With DFT-PBE, we obtain for WO2 (space group P21/c) (on the lattice of TiO2) (remark: without LO-TO splitting) a top zone-centre optical mode of 636 1/cm.

With PET-OMat-S (machine-learned potential), we obtain for hexagonal GaTi2 (space group P63/mmc) (uniaxial [11-20] strain of +2%, laterally clamped) a ΔE vs. the undeformed cell of 3.913 meV per atom and a σ (uniaxial, tension positive) of 3.789 GPa.

With PET-MAD-S 1.6+D3(BJ) (machine-learned potential), we obtain for monoclinic GeSi3C3Sn (space group Cm) (+1% strain applied along the [100] axis) a ΔE vs. the undeformed cell of 1.055 meV per atom and a σ (uniaxial, tension positive) of 2.521 GPa.

Calculations on monoclinic TaNO (space group C2/m) ((001) plane strained biaxially by +1%) with DFT-PBEsol yield a longest Ta bond length in the first coordination shell of 2.353 Å and a lattice strain perpendicular to the (001) planes of -0.559 %.

Calculations on MoCo2 (space group Fd-3m) (-0.75% uniaxial strain along [001]) with BLYP yield a total magnetic moment per atom of 0.40 μB per atom.

Calculations on hexagonal RuScGe (space group P-62m) ((0001) plane strained biaxially by -1.2%) with LAK (remark: doubtful) yield a ΔE vs. the undeformed cell of 4.303 meV per atom.

With DFT-PBEsol, we obtain for MgMnO2 (space group P4/mmm) (remark: not the ground state) an atomic volume of 10.1 Å³ per atom.

With DFT-PBEsol, we obtain for wurtzite CdSe (space group P63mc) (+2% uniaxial strain along [0001], other dimensions held) (remark: without LO-TO splitting) a top zone-centre optical mode of 177 1/cm.

Calculations on trigonal LuLa3O6 (space group P3m1) with HSE06@PBE yield a calculated energy band gap of 5.89 eV.

With MACE-MPA-0 (machine-learned potential), we obtain for monoclinic W3Ta3C5 (space group Cm) (remark: without LO-TO splitting) a top zone-centre optical mode of 643 1/cm.

With DFT-PBEsol, we obtain for CsLiTa2O6 (space group Fm-3m) an atomic volume of 13.0 Å³ per atom.

Measurements on unstrained MgS (Fm-3m) find a volume of 17.61 Å³/atom (diffraction). With DFT-PBE, we obtain for trigonal MgS (space group P3m1) ((0001) plane strained biaxially by -1%) an atomic volume of 22.8 Å³ per atom.

With GFN1-xTB (tight binding), we obtain for WSe3 (space group P-421m) (remark: doubtful: it relaxed to a cell whose proportions differ from the given one's by over 8%) an atomic volume of 32.9 Å³ per atom.

Calculations on orthorhombic ordered Si0.5Ge0.5 (space group Pmm2) (+2.4% biaxial strain in (001), no Poisson relaxation) with GFN1-xTB (tight binding) yield a ΔE vs. the undeformed cell of 13.15 meV per atom and a half-trace of the in-plane stress tensor (compression negative) of 3.520 GPa.

With DFT-PBEsol, we obtain for HfTi3O8 (space group Cm) (+3.6% biaxial strain in the (001) plane, other dimensions held) an electron effective mass m* of 0.88 mₑ.

Experiment gives Ti (Im-3m) a volume of 17.68 Å³/atom (298 K, diffraction). Calculations on body-centered cubic Ti with PET-MAD-S 1.6 (machine-learned potential) yield an atomic volume of 17.3 Å³ per atom.